Compound, Space group, Case, Functional, Remark, Result, experimental value
SrCaMnO4, #107, "neutral V_Sr defect, 28-atom cell", DD-r2SCANH, -, calculated widest gap near the Fermi level 1.244 eV; calculated gap between filled and empty levels 0.565 eV; net spin moment of the cell 0.000 μB; largest spin moment on one atom 2.601 μB, -
scheelite-type ZrSiO4, -, "Sn_Si defect, 1 in 4", WC, -, calculated widest gap near the Fermi level 3.884 eV; calculated gap between filled and empty levels 3.884 eV, undoped ZrSiO4 (I41/amd): band gap = 7.1 eV (estimate from synchrotron-excited luminescence spectra)
MgBe2Te3, #9, "Ga_Be defect (site 1 of 2), 1 in 12", WC, "doubtful: the moment doesn't fit the electron count, so bands are partly filled on this k-mesh", calculated widest gap near the Fermi level 1.377 eV; calculated gap between filled and empty levels 0.000 eV, -
Ba2La2ZnW2O12, #148, "neutral W_i defect, 38-atom cell", HSE06 hybrid DFT, -, calculated widest gap near the Fermi level 1.614 eV; calculated gap between filled and empty levels 0.533 eV; net spin moment of the cell 2 μB; largest spin moment on one atom 1.162 μB, "undoped Ba2La2ZnW2O12 (R-3): band gap = 3.75 eV (powder, diffuse reflectance)"